compound & space group & theory & result & experimental value \\
\hline
IrSb3 & Im-3 & BLYP & average volume per atom 27.5 Å³ per atom & volume 24.76 Å³/atom (diffraction) \\
α-USi$_{2}$ & - & r2SCAN+rVV10 & magnetization M 0.80 μB per atom & - \\